Simulation summary

We ran DFT-r2SCAN on Zr4N3 in No. 65 (+1.2% (001) biaxial strain) and found that its mean atomic volume is 14 A^3/atom.
When AuH4WNTe4 in No. 82 is calculated with MACE-MPA-0+D3(BJ) (machine-learned potential), the mean atomic volume is 20 A^3/atom.
When AsOF in No. 9 (+2% (100) biaxial strain) is calculated with HSE06+D3, the mean atomic volume is 18 A^3/atom.
When ZnAgSeH in No. 166 is calculated with DFT-PBEsol, the mean atomic volume is 16 A^3/atom.
We ran MACE-MPA-0 (machine-learned potential) on Ti3TaTl2C2 in P3m1 (at 4.5 GPa) and found that its mean atomic volume is 15 A^3/atom.
When Ga3B2SbN3As3 in P31m (at 1.5 GPa) is calculated with PET-OMat-S (machine-learned potential), the mean atomic volume is 15 A^3/atom.
When Sn6Ni3CoY in No. 8 (-3% (001) biaxial strain) is calculated with MACE-MPA-0 (machine-learned potential), the mean atomic volume is 19 A^3/atom.
We ran DFT-PBEsol on TlBiCa2S5 in No. 36 (at a pressure of 6 GPa) and found that its mean atomic volume is 21 A^3/atom.
When AuPd8Ge2 in No. 12 is calculated with DFT-PBEsol, the mean atomic volume is 15 A^3/atom.
When ZrPbO3 in No. 11 (-2.4% [010] uniaxial strain) is calculated with DFT-PBEsol, the mean atomic volume is 14 A^3/atom. Experimentally, unstrained ZrPbO3 (Pbam) has a volume of 14.25 Å³/atom (300 K, diffraction).
We ran SevenNet-0 (machine-learned potential) on Ta2Sn2O7 in No. 12 and found that its mean atomic volume is 14 A^3/atom. In the lab, Ta2Sn2O7 (Fd-3m) shows a volume of 13.08 Å³/atom (diffraction).
We ran EAM (force field) on PtPdTi6 in No. 200 and found that its mean atomic volume is 17 A^3/atom.